DFT results

## Hf3ZrC2N2 (Pm), +0.5% uniaxial strain along [001]
DFT-PBEsol results
cell parameter a: 5.589 Å
unit-cell edge length b: 3.228 Å
lattice constant c: 5.623 Å
D_calc: 11.79 g cm⁻³
average distance from each atom to its closest neighbor: 2.274 Å
minimum first-shell coordination distance d_min of N: 2.272 Å

## VCoAs2 (Pmn2_1)
MACE-MPA-0 (machine-learned potential) results
volume per atom: 14.7 Å3/atom

## GaN (gallium mononitride) (P6_3/mmc)
HSE06@PBE results
computed minimum direct band gap: 2.826 eV
lab value: GaN (wurtzite, P63mc): band gap 3.5 eV (300 K)

## MoW (Cmmm), -3.6% biaxial strain in the (001) plane
RPBE results
density of electronic states g(E) within roughly 0.2 eV on either side of the Fermi level: 0.568 states/eV per atom
strain energy: 67.70 meV per atom
average in-plane normal stress (+ tensile, − compressive): -19.79 GPa

## AlMnLa2O6 (P4/mmm)
DFT-PBE results
density of electronic states g(E) within roughly 0.2 eV on either side of the Fermi level: 0.111 states/eV per atom
highest spin magnetic moment among all atomic sites: 3.588 Bohr magnetons

## PbSnMgBr6 (P312)
DFT-PBEsol results
remark: without LO-TO splitting
ω_max(Γ): 201 cm-1

## α-caesium chloride, -1.5% biaxial strain in the (001) plane
DFT-PBE results
volume per atom: 36.2 Å3/atom
lab value: unstrained CsCl (Pm-3m): volume 34.84 Å³/atom (diffraction)

## Pb3SSe2 (Immm), -1.2% biaxial strain in the (001) plane
SevenNet-0 (machine-learned potential) results
strain energy: 1.966 meV per atom
average in-plane normal stress (+ tensile, − compressive): -0.918 GPa

## SnPtS4 (P-3m1)
DFT-PBEsol results
electron band mass: 0.40 m0

## TaAl (P-6m2)
DFT (r2SCAN) results
volume per atom: 17.0 Å3/atom

## beta-quartz silicon(IV) oxide, +1.5% biaxial strain in the (10-10) plane
DFT-PBEsol results
electron band mass: 0.52 m0
lab value: SiO2 (amorphous): electron mass 0.5 m_e (film, tunnelling effective mass, thermally grown thin oxide, Fowler-Nordheim tunnelling)

## Ge2Si (I-4m2)
GFN1-xTB (tight binding) results
volume per atom: 23.5 Å3/atom

## zinc blende cadmium(II) sulfide
DFT (r2SCAN) results
volume per atom: 25.5 Å3/atom
lab value: volume 24.81 Å³/atom (diffraction)

## SrTiO3 (strontium titanium oxide) (R3m)
rigid-ion Morse (force field) results
remark: doubtful: the cell is unstable against strain in DFT
polycrystalline longitudinal elastic wave velocity v_l: 7.680 km/s
transverse wave speed c_T in a polycrystalline solid: 4.373 km/s
Debye temperature from elastic constants: 630.8 K
lab value: SrTiO3 (Pm-3m): Debye temperature 490 K; SrTiO3 (perovskite structure, Pm-3m): transverse speed of sound 4.78 km/s (polycrystal); SrTiO3 (perovskite, Pm-3m): longitudinal speed of sound 8.029 km/s (298 K, Hill average of single-crystal elastic constants, ultrasonic pulse)

## SnHfS4 (P-3m1)
rev-vdW-DF2 results
volume per atom: 22.6 Å3/atom

## SnWO5 (Amm2), on the lattice of TiWO5
DFT (LDA) results
average distance from each atom to its closest neighbor: 1.861 Å
mean distance d_avg of the 5 nearest atoms from the Sn site: 1.934 Å

## TiPbO2Te (P4/mmm)
SevenNet-l3i5 (machine-learned potential) results
B_0: 95 GPa

## MoPb2 (P6422), -2.25% uniaxial strain along [1-100], other dimensions held
DFT (LDA) results
strain energy: 5.798 meV per atom
σ_uniaxial (tensile > 0): -4.101 GPa

## NbHfPb2O6 (Pmm2)
MACE-MPA-0 (machine-learned potential) results
remark: without LO-TO splitting
ω_max(Γ): 577 cm-1

## BiLiSe2 (R3m)
MACE-MPA-0 (machine-learned potential) results
remark: doubtful: it relaxed to a cell whose proportions differ from the given one's by over 8%
formation energy: -0.60 eV atom⁻¹

## PtCuGa (F-43m)
PET-OMat-S (machine-learned potential) results
single-crystal elastic constant C11: 112.9 GPa
single-crystal elastic constant C12: 132.7 GPa
single-crystal elastic constant C44: -14.05 GPa

## SnMg2Br6, two-dimensional crystal, +3% biaxial strain in its plane
DFT-PBE results
strain energy: 8.415 meV per atom
mean in-plane stress (σ_xx + σ_yy)/2 (negative in compression): 0.920 N/m

## NiRu2 (Fm-3m)
MACE-MPA-0 (machine-learned potential) results
volume per atom: 14.8 Å3/atom

## MoTe2, sheet, +1.2% biaxial strain in its plane
hybrid DFT (HSE06) results
computed band gap: 1.41 eV

## Ga5PAs4 (R3m)
DFT-PBE results
volume per atom: 23.2 Å3/atom

## Ga4AlAs5 (Cm), -1% uniaxial strain along [010]
PW91 results
computed band gap: 0.45 eV
lab value: Al0.2Ga0.8As (alloy, F-43m): band gap 1.76 eV (film, low temperature, -400 mV bias, photocurrent onset)

## tetragonal silver metaniobate
DFT-PBEsol results
volume per atom: 11.9 Å3/atom
lab value: AgNbO3 (Pbcm): volume 12.15 Å³/atom (292 K, diffraction)

## GeO2 (P41212)
DFT (LDA) results
formation energy: -1.92 eV atom⁻¹
lab value: GeO2 (phase not stated): formation enthalpy -580 kJ/mol (298 K)

## Sn3ZrS8 (R-3m), -0.75% biaxial strain in the (0001) plane
DFT-PBEsol results
computed band gap: 0.52 eV

## LaCa2CP (P4mm)
DFT-PBEsol results
density of electronic states g(E) within roughly 0.2 eV on either side of the Fermi level: 0.113 states/eV per atom

## ZrFe2BaO6 (P4/mmm)
revPBE results
net magnetic moment μ: 0.52 μB per atom

## CuLi2Sb (F-43m)
DFT (r2SCAN) results
D_calc: 5.290 g cm⁻³
average distance from each atom to its closest neighbor: 2.728 Å
cell parameter a: 6.300 Å
mean distance d_avg of the 8 nearest atoms from the Cu site: 2.728 Å